DFT results

crystal; space group; system; experiment; functional; average volume per atom [A^3/atom]
Ru4NiPdAl4; Amm2; -; -; PBEsol; 13.2
ordered Ga2Se0.5S1.5Te; Cm; -; -; LDA; 25.1
Si2S3O; C2; -; -; r2SCAN; 20.6
Au4AgIn; C2/m; -; -; SOGGA; 17.3
ZnHg3Te4; Amm2; -; -; PET-OMAD-S (machine-learned potential); 34.7
CuCd2As2O8; P-1; -; -; r2SCAN; 13.6
ordered Mg0.5Hg0.5Te; C2/m; -; -; r2SCAN; 31.7
ordered Ba0.25Sr0.75Mg; Im-3m; -; -; r2SCAN; 38.1
Ge2N2O; Imm2; (001) biaxial strain, ε = -0.8%; unstrained Ge2N2O (Cmc21): volume = 13.68 Å³/atom (diffraction); PBEsol; 13.7
LuAuO2; P6_3/mmc; -; -; SevenNet-l3i5 (machine-learned potential); 15.9
Rh2ZnAl; Fm-3m; -1% uniaxial strain along [001]; -; HSE06; 13.1
LuSb2O4Cl; P4/mmm; -; -; PBEsol; 15.0
ordered W0.5Mo0.5Si1.75Ge0.25; I4mm; -; -; PBEsol; 13.5
ScTiNbAu; P4mm; -; -; r2SCAN; 18.3
NaAuC2; P4/mmm; -; -; PBEsol; 18.0
BaSrLuAsO6; F-43m; -; -; PBEsol; 13.0